SbInS3 in R3c, #161 was studied in DFT-PBEsol, where its volume per atom equals 24 Å^3/atom.

InB4NAs4 in R3m (-1.2% biaxial strain in the (10-10) plane) was studied in MACE-MPA-0 (machine-learned potential) (remark: without LO-TO splitting), where its ω_max(Γ) equals 643 cm^-1.

Within DFT-r2SCAN, ZnHgCdSe3 in Cm, #8 is found to have an electron effective mass m* of 0.06 m0.

Within EAM (force field), MoSi2-type Ti2Pd in I4/mmm (-0.75% uniaxial strain along [100]) is found to have a volume per atom of 17 Å^3/atom. Measurements on unstrained Ti2Pd (I4/mmm) find a volume of 16.00 Å³/atom (diffraction).

Within HSE03, TiNbTa2S8 in Pmm2, #25 is found to have a largest single-site spin moment (m_max) of 0.368 μB.

Within DFT-r2SCAN, Ga2B2N3As in Cm, #8 is found to have a mean first-shell distance ⟨R⟩ for the B site of 1.675 Å.

Within HSEsol, ordered In0.8Ga0.2Sb in I-4, #82 is found to have a calculated energy gap of 0.2 eV. When In0.8Ga0.2Sb (alloy, F-43m) is measured, the band gap is 0.23 eV (polycrystal, 300 K, electrical and optical).

SnGeCO6 in P312 was studied in MACE-MPA-0+D3(BJ) (machine-learned potential) (remark: without LO-TO splitting), where its ω_max(Γ) equals 775 cm^-1.

L12 TiIr3 in Pm-3m (at 2 GPa) was studied in DFT-PBEsol, where its min. optical phonon freq. at Γ (imag. as negative) equals 135.9 cm^-1.

Sr3BaSbBr5 in Imm2, #44 ((010)-plane biaxial strain: -0.8%) was studied in DFT-HSE06, where its calculated direct gap Eg,dir equals 2.056 eV.

Within r2SCAN+rVV10, AlNi4Co2Ge5 in I4/mmm, #139 is found to have a ΔEf of -0.1 eV/atom.

NaCl in P63/mmc, #194 was studied in DFT-r2SCAN, where its mean clamped-ion dielectric constant equals 2.125, its static refractive index n(0) averaged over directions equals 1.458 and its optical birefringence (extraordinary minus ordinary) equals 0.027. As measured, NaCl (Fm-3m) has an electronic permittivity of 2.34 and a refractive index of 1.5 (visible).

Within DFT-PBEsol, ZrSiC2 in P3m1, #156 is found to have a GH of 52.85 GPa, a Young's modulus (Voigt–Reuss–Hill average) of 143.2 GPa, a C11 of 272.1 GPa, a C12 of 93.40 GPa and a C13 of 132.3 GPa.

AuGaSe2 in I-42d was studied in PET-MAD-S 1.6 (machine-learned potential), where its ΔEf equals -0.4 eV/atom.

Within PET-OMat-S (machine-learned potential), B4PAs2Sb in Pmm2 (+1% biaxial strain in the (100) plane) is found to have an E_strain of 2.696 meV per atom and a mean in-plane stress (negative in compression) of 2.985 GPa.

Within HISS, Ti2HfN2 in Immm, #71 (P = 7.5 GPa) is found to have a min. optical phonon freq. at Γ (imag. as negative) of 162.0 cm^-1.

Within DFT-PBEsol, HfGeO4 in I-4m2 is found to have a static dielectric constant ε0 of 12.

InV2 in I4/mmm, #139 (-3% biaxial strain in (001), no Poisson relaxation) was studied in DFT-PBEsol, where its calculated energy gap equals 0.0 eV.

Within DFT-HSE06, α-cristobalite GeO2 in P41212 is found to have a calculated energy gap of 5.4 eV. Experimentally, GeO2 (rutile, P42/mnm) has a band gap of 4.68 eV (10 K, optical absorption).

YAlO2S in P4mm was studied in DFT (LDA), where its bulk modulus K equals 132 GPa.

TbGeBi in Cmcm, #63 was studied in DFT-r2SCAN, where its ΔEf equals -0.7 eV/atom.

Li3Te2 in P4mm was studied in HSEsol+SOC, where its volume per atom equals 23 Å^3/atom.

Within DFT-r2SCAN, In4P2AsSb in P3m1, #156 ((0001)-plane biaxial strain: -1%) (remark: without LO-TO splitting) is found to have an ω_max(Γ) of 322 cm^-1.

Within DFT-r2SCAN, GeSi4C5 in P3m1 (on the lattice of SnSi4C5) is found to have a mean NN distance of 1.941 Å and an avg. NN distance at the Ge site (4 neighbors) of 1.990 Å.

SnHfS2Te2 in P-3m1, #164 was studied in optB88-vdW, where its volume per atom equals 27 Å^3/atom.

epsilon-Bi2O3 ((100)-plane biaxial strain: -1.5%) was studied in optB86b-vdW, where its calculated energy gap equals 2.2 eV. Measurements on unstrained Bi2O3 (phase not stated) find a band gap of 2.8 eV (300 K, direct).

Hg3Cd3Se2Te2S2 in Cm, #8 was studied in DFT-PBEsol, where its aggregate shear-wave velocity VS equals 1.451 km/s and its Debye temperature from elastic constants equals 158.3 K.

NiAs-type CuSn was studied in DFT-PBEsol, where its (ρλ)_ab equals 8.430 10⁻¹⁶ Ω m² and its out-of-plane (c-axis) ρλ product equals 10.04 10⁻¹⁶ Ω m².

Within DFT-PBEsol, Zn2CdS3 in Cc, #9 (remark: without LO-TO splitting) is found to have an ω_max(Γ) of 329 cm^-1.

Within vdW-DF-cx, RuLaSi in P4/nmm, #129 is found to have an electronic DOS in a window of about ±0.2 eV centered on the Fermi energy of 0.741 states/eV per atom.

FeTa5 in P4/mmm, #123 was studied in DFT (LDA), where its electronic DOS in a window of about ±0.2 eV centered on the Fermi energy equals 0.858 states/eV per atom, its spin polarization near the Fermi level equals 3.83 % and its largest single-site spin moment (m_max) equals 0.595 μB.

Within r2SCAN+rVV10, In4SnTe7 in P-3m1, #164 (remark: without LO-TO splitting) is found to have an ω_max(Γ) of 159 cm^-1.